Computed values

[GGA-PBEsol] Mn-Ru-Pt-Ni compound Mn2Ru2PtNi3 (C2/m): density = 11.55 g/cc, mean nearest-neighbour (NN) spacing = 2.560 Å, cell length a = 8.994 Å, unit cell dimension b = 5.132 Å, c lattice constant = 5.121 Å, β (conventional cell) = 123.8 °
[GGA-PBEsol] Fe-Pt-Pd-Ni compound Fe4PtPd2Ni3 (P4mm): magnetic moment = 1.4 μB/atom
[GGA-PBEsol] Gd3AsO7 (C2221), on the lattice of Gd3NbO7: magnetic moment = 1.9 μB/atom
[r²SCAN] Pt-Al compound Pt2Al (Pnma), (100) in-plane biaxial strain of +1.5%: atomic volume = 15 Å3/atom
[HSE] ZnGa2S2TeSe (P1), +0.8% uniaxial strain along [001]: theoretical smallest direct gap = 2.511 eV, median optical excitation energy = 6.313 eV, E_strained − E_unstrained = 0.348 meV per atom, uniaxial stress (tension positive) = 0.615 GPa
[PET-MAD-S 1.6 (machine-learned potential)] V-Zn-Al compound V5Zn2Al (I4/mmm): formation energy from the elements = -0.1 eV/atom
[r²SCAN] uranium borocarbide (Cmcm), (001) in-plane biaxial strain of +2.4%: atomic volume = 12 Å3/atom
[GGA-PBEsol] Al3BP3Sb (Amm2): atomic volume = 20 Å3/atom
[GGA-PBEsol] Pb3HgSSe3 (Pm), fixed Cd3HgSSe3 cell: onset of the high-absorption region (α ≥ 10/μm) = 1.268 eV, reflectance at 589 nm = 44.38 %, refractive index at 589 nm = 4.383, extinction coefficient at 589 nm = 1.595, refractive index at 193 nm = 1.035, extinction coefficient at 193 nm = 1.873
[rev-vdW-DF2] Rh2PbAs (rhodium lead arsenide) (Pmc21): average DOS within approximately ±0.2 eV of the Fermi level = 0.321 states/eV per atom
[r²SCAN] Ba6MoWO12 (R-3), +2% biaxial strain in the (10-10) plane: theoretical smallest direct gap = 2.896 eV
[r2SCAN+rVV10] SnO (Pca21), +3% uniaxial strain along [100], other dimensions held (remark: doubtful): electron effective mass = 0.54 m0
[LAK] Nb-Pt-Pd compound Nb2PtPd3 (Pmm2): average DOS within approximately ±0.2 eV of the Fermi level = 0.585 states/eV per atom
[HSE] RaAs2O6 (P-31m), uniaxially strained by +0.8% along [1-100]: theoretical smallest direct gap = 5.452 eV, E_strained − E_unstrained = 0.515 meV per atom, uniaxial stress (tension positive) = 1.615 GPa
[GGA-PBEsol] Hf2Ti2N (hafnium titanium nitride) (Cmmm): theoretical electronic band gap = 0.0 eV
[HSE] Fe-Al compound Fe5Al3 (Im-3m), (001) plane strained biaxially by +2%, remaining dimensions unchanged: average DOS within approximately ±0.2 eV of the Fermi level = 0.251 states/eV per atom, spin polarization around the Fermi energy = -9.65 %, max. atomic spin moment m_s = 3.061 Bohr magnetons
[CHGNet 0.3.0 (machine-learned potential)] L12 TiCo3, uniaxially strained by +1.6% along [111]: atomic volume = 12 Å3/atom [expt.: unstrained TiCo3 (Pm-3m): volume 11.80 Å³/atom (diffraction)]
[r²SCAN] TaNb2Mo8 (C2/m): formation energy from the elements = -0.1 eV/atom
[rVV10] C2F6Zn (P21/c), P = 2 GPa: atomic volume = 12 Å3/atom
[SevenNet-0 (machine-learned potential)] RbLi2InF6 (rubidium lithium indium fluoride) (R-3): atomic volume = 17 Å3/atom
[HSEsol] Hf-Ru-Al compound Hf2RuAl3 (P63/mmc), uniaxially strained by +3.6% along [11-20]: theoretical electronic band gap = 0.0 eV
[rVV10] HfNbSe3Te (P3m1): average DOS within approximately ±0.2 eV of the Fermi level = 0.505 states/eV per atom, isotropic shear modulus μ (Hill approximation) = 23.92 GPa, E_Hill = 59.08 GPa, C11 = 107.6 GPa, C12 = 24.23 GPa, C13 = 12.91 GPa
[GGA-PBEsol] Rb3KCu2As2 (rubidium potassium copper arsenide) (Pm): atomic volume = 29 Å3/atom
[HSE06+D3(BJ)] Zr2Pt2Se7Te (P3m1), +2.4% shear, axes [1-100] and [11-20]: average DOS within approximately ±0.4 eV of the Fermi level = 0.102 states/eV per atom